Simulation summary

MgTiCuZn in F-43m / OFR2 / density of electronic states g(E) within roughly 0.2 eV on either side of the Fermi level 0.514 states/eV per atom / average vF 4.244 10⁵ m/s
CdMg2STe2 in C222 / HSE06 / CBM effective mass 0.16 mₑ
Br2ICl in C2/m, -1.5% biaxial strain in the (001) plane / HSE06+D3 / calculated bandgap 2.2 eV
Ta3NbAs4Se4 in Pm / PBEsol / density of electronic states g(E) within roughly 0.4 eV on either side of the Fermi level 0.526 states/eV per atom / isotropic shear modulus μ (Hill approximation) 55.21 GPa / modulus of elasticity (Hill average) 144.7 GPa / Poisson's ratio (Voigt–Reuss–Hill average) 0.311 / longitudinal sound speed in the polycrystalline material 4.675 km/s / vt (polycrystal) 2.450 km/s
AgCu5 in P4/mmm, at 5 GPa / HISS (remark: without LO-TO splitting) / highest-frequency Γ mode without LO–TO splitting 245 cm^-1
Co4PtNi in P6/mmm, at 6 GPa / HSE06 / volume 12 Å³ per atom
Ti3TeO5 in P31m / r2SCAN+D3(BJ) / calculated bandgap 1.6 eV
Ag2Ga2S3Te in C2, -3% biaxial strain in the (001) plane / r2SCAN / calculated minimum vertical band gap 1.528 eV
PtAu5 in Cmmm / HSE06 / formation energy per atom 0.0 eV per atom
Cd2HgZn2S5 in R3m / PBEsol (remark: doubtful) / static k value 11
HfNb2Si2C5 in R3m / r2SCAN / volume 13 Å³ per atom
Ba2IrO4 in I4/mmm, +0.5% biaxial strain in the (110) plane / PET-MAD-S 1.6 (machine-learned potential) / lowest Γ-point phonon frequency excluding acoustic modes (imaginary reported as negative) 96.01 cm^-1
Sn3S5Se in P31m, +0.75% biaxial strain in the (0001) plane / HSE06+D3(BJ) / volume 22 Å³ per atom
CdMgSeTe in I2_12_12_1 / PET-MAD-S 1.6+D3(BJ) (machine-learned potential) / volume 30 Å³ per atom
fcc Al, -1.2% uniaxial strain along [111] / WC / volume 16 Å³ per atom; vs experiment: unstrained Al (Fm-3m): volume = 16.41 Å³/atom (diffraction)
LuNiZn4 in P-6m2 / r2SCAN / formation energy per atom -0.3 eV per atom
TaPt2S3Te3 in Cm / HSE06+D3(BJ) / formation energy per atom -0.5 eV per atom
ScIn2N3 in P-3m1, -1.5% biaxial strain in the (0001) plane / r2SCAN+rVV10 / E_strained − E_unstrained 8.292 meV atom⁻¹ / average in-plane normal stress (+ tensile, − compressive) -7.076 GPa
rock-salt NaBr, -2% uniaxial strain along [110] / LDA / CBM effective mass 0.29 mₑ
tetragonal KN3 in I4/mcm / HSE06 / calculated minimum vertical band gap 5.565 eV
LiSi2Sb3 in Imm2 / SevenNet-l3i5 (machine-learned potential) / bulk modulus 39 GPa
TiSTe in P-3m1, -4.5% biaxial strain in the (0001) plane / r2SCAN+rVV10 / calculated bandgap 0.0 eV
AsNO in I2_12_12_1, on the lattice of PNO / HSEsol / calculated bandgap 4.2 eV
Sr2CdSb2 in Cmc2_1 / MS0 / volume 34 Å³ per atom